First-principles data

Crystal, Symmetry, Method, Remark, Result, experimental value
orthorhombic LuCuO3(1 1 1) surface, Pna2_1, r2SCAN+U, may be polar, surface energy per unit area 1.16 J/m², -
trigonal Mn2Te3(2-1-11) surface, P-31c, r2SCAN meta-GGA, -, surface energy per unit area 0.36 J/m², -
triclinic V2AuGe, P1, r2SCAN meta-GGA, -, volume per atom 15.0 Å³/atom, -
Y6Co13Cu5, P-3m1, r2SCAN meta-GGA, -, mass density 7.54 g/cm³; energy relative to competing phases 29 meV atom⁻¹; E_coh 4.53 eV per atom; DOS(EF) 0.45 per eV per atom, -
orthorhombic CuNiGeO4(1 1 2) surface, Imma, r2SCAN+U, -, surface energy per unit area 1.39 J/m², -
cubic V2TcCo3Si2(2 1 1) surface, Pn-3m, r2SCAN meta-GGA, -, surface energy per unit area 2.66 J/m², -
orthorhombic ScGaHfO5, Pnma, "PET-MAD, harmonic, on a structure that the potential relaxed and DFT didn't", -, "lowest Γ-point optical phonon frequency from a machine-learned potential (negative if imaginary) 52 cm⁻¹; MLIP highest zone-center phonon frequency without the non-analytical correction 755 cm⁻¹; lowest phonon frequency at cell-doubling wavevectors from a machine-learning potential (negative if imaginary) 30 cm⁻¹; frequency of the most unstable phonon mode with a machine-learned interatomic potential (negative, or 0 if all modes are stable) 0 cm⁻¹; maximum phonon frequency (machine-learning potential) 774 cm⁻¹; average phonon frequency from a machine-learning interatomic potential 380 cm⁻¹", -
monoclinic Li2CuO2, C2/m, r2SCAN+U, -, bulk modulus 99 GPa, -
trigonal NbV3Cr4Al4(0001) surface, P-3m1, r2SCAN meta-GGA, -, surface energy per unit area 2.23 J/m², -
VSe, P63/mmc, r2SCAN+rVV10, -, volume per atom 18.1 Å³/atom, volume 16.59 Å³/atom (diffraction)
orthorhombic KAl23O34, Amm2, HSE06 hybrid DFT, -, E_form -3.04 eV per atom, -
cubic Fe3MoO6, Ia-3, r2SCAN+U, -, bulk modulus 205 GPa, -
Bi2CuInO6, P1, r2SCAN+rVV10, -, magnetization M 0.00 μ_B/atom, -
trigonal Au4MoTe4, P-3, r2SCAN+rVV10, -, volume per atom 28.1 Å³/atom, -
tetragonal BaZrSnO5, I-4m2, r2SCAN meta-GGA, -, E_form -2.91 eV per atom, -
ZrRe2B3, Cmcm, r2SCAN meta-GGA, -, mass density 12.54 g/cm³; E_coh 6.96 eV per atom; DOS(EF) 0.37 per eV per atom, -